Computed values

1. Re₂Sn₂S₇Se (space group P3m1, No. 156): TM (remark: doubtful: it includes the strain energy of another functional's geometry) formation energy -0.3 eV/atom
2. Ru3Ni2Al5 (space group P2/m): DFT-PBEsol density of states within about 0.2 eV of the Fermi level 0.227 states/eV per atom
3. BaBe2MgB2O6F2 (space group P-3): PET-OMat-S (machine-learned potential) (remark: without LO-TO splitting) highest zone-center phonon frequency 1227 cm-1
4. Al2Ge2Te7 (space group C2/m), on the lattice of Ga2Ge2Te7: DFT-HSE06 computed band gap 0.0 eV
5. Mg₅ZnS₂Te₄ (space group Cm, No. 8): DFT-HSE06 computed band gap 2.6 eV
6. Heusler MnPd₂In, +3% biaxial strain in the (001) plane: LDA (VWN) density of states within about 0.2 eV of the Fermi level 0.555 states/eV per atom, mean Fermi velocity 5.670 10⁵ m/s, spin polarisation near the Fermi level -31.00 %, largest spin moment on one atom 3.818 μB; vs measured: unstrained MnPd2In (Fm-3m): ordered moment = 4.3 μB (powder, for Mn, neutron diffraction)
7. La₅Ag₄Cd (space group P4/mmm, No. 123), +2% biaxial strain in the (001) plane: DFT-r2SCAN density of states within about 0.2 eV of the Fermi level 0.935 states/eV per atom, mean in-plane stress, positive in tension 1.163 GPa
8. ZrSi₃C₄ (space group Amm2, No. 38): DFT-r2SCAN formation energy -0.1 eV/atom
9. NaAgI₆ (space group P-1, No. 2), +1.5% biaxial strain in the (001) plane, other dimensions held: DFT-r2SCAN (remark: doubtful) hole mass (harmonic mean over directions) 0.966 m_e
10. Pb₂CdSnS₄ (space group I4/mmm, No. 139): DFT-r2SCAN volume 25 Å³/atom
11. Cu2Al5 (space group I4/mmm), -2.25% biaxial strain in the (100) plane: v2-sregTM density of states within about 0.2 eV of the Fermi level 0.351 states/eV per atom
12. LuZrFeGe2 (space group C2/m): MACE-MPA-0 (machine-learned potential) lowest optical phonon at the zone centre (negative if imaginary) 78.99 cm⁻¹
13. OsNiF₆ (space group R-3, No. 148): MS-PBEl net magnetic moment 0.5 μB/atom
14. Ti₃Pd₅ (space group P4/mmm, No. 123): SOGGA density of states within about 0.2 eV of the Fermi level 0.656 states/eV per atom
15. CaRh₅ (space group P6/mmm, No. 191): BEEF-vdW density of states within about 0.2 eV of the Fermi level 1.545 states/eV per atom
16. C₄H₈N₁₀S₈ (space group P-1, No. 2): rVV10 volume 14 Å³/atom